First-principles data

Compound; Space group; Theory; Remark; Formation enthalpy [eV/atom]; measured
YZn3Al2; P6/mmm; PET-OMat-S (machine-learned potential); -; -0.3; -
Pb2HfTiO6; Cm; MACE-MPA-0 (machine-learned potential); -; -2.5; -
Ni-Sn compound Ni5Sn; Cmmm; DFT-r2SCAN; -; 0.0; -
Nb6CN2; P-31m; DFT (LDA); -; -1.1; -
lead tin telluride PbSnTe2; R-3m; DFT-PBEsol; -; -0.3; -
titanium tin nitride Ti2SnN; R-3m; RPA@r²SCAN; -; -1.1; -
elpasolite Rb2KGaF6; Fm-3m; SevenNet-l3i5 (machine-learned potential); -; -2.9; -
CoPdGe2Si2; R-3m; DFT-r2SCAN; -; -0.2; -
Be2Zn2STe3; Pm; DFT-r2SCAN; -; -0.6; -
Cs2K2AgAuSb2; P-1; DFT (LDA); doubtful: it includes the strain energy of another functional's geometry; -0.4; -
Sb4Si3GeS4; I-42m; SCAN; doubtful: it includes the strain energy of another functional's geometry; 0.3; -
GaAl3P3Sb; Amm2; AM05; -; -0.3; -
Na2CdZn3AlGaTe8; P1; DFT-r2SCAN; -; -0.6; -
Hf-Ga-Al compound Hf2GaAl3; R-3m; WC; -; -0.5; -
SrC2N2Se2; C2/c; DFT-PBEsol; -; -0.3; -
Hg3S2Se; Immm; DFT-HSE06; -; 0.0; -
LuCN2F; Cmcm; DFT-PBEsol; -; -1.7; -
CaRu2S4O2; C2; SCAN+rVV10; -; -0.9; -
copper indium aluminum telluride CuIn4AlTe8; P-42m; r²SCAN+D3(BJ)-ATM; -; -0.4; -
TaIrCo4; F-43m; RPA@PBEsol; doubtful: it includes the strain energy of another functional's geometry; -0.2; -
ZrIr2In; Pmmm; DFT-r2SCAN; -; -0.7; -
Ga4PAs3; P-4m2; DFT-PBEsol; -; -0.3; -
In5P2As3; C2; DFT (LDA); doubtful: it includes the strain energy of another functional's geometry; -0.2; -
Mn-Cu-Ga compound MnCuGa; P63/mmc; DFT-r2SCAN; -; -0.2; -
Ba2VSbO6; Fm-3m; DFT-r2SCAN; -; -2.6; -
Cd3ZnSTe3; R3m; PET-OMAD-S (machine-learned potential); -; -0.4; -
Ca2HfZrAs4; P2/m; DFT-HSE06; -; -1.3; -
hafnium titanium oxide HfTiO4; Pmn21; MACE-MPA-0 (machine-learned potential); -; -3.5; HfTiO4 (orthorhombic alpha-PbO2 type, disordered, Pbcn): formation enthalpy = -2034 kJ/mol (powder, 298 K, oxide-melt solution calorimetry with tabulated oxide enthalpies)
scandium gallium aluminum antimonide ScGa4AlSb6; P3m1; OFR2; -; -0.2; -
zinc palladium arsenide ZnPd5As; P4/mmm; AM05; -; -0.4; -
Sc4AgAl3; I4/mmm; DFT-r2SCAN; -; -0.4; -
potassium aluminum fluoride K2AlF6; P-3m1; DFT (LDA); -; -3.1; -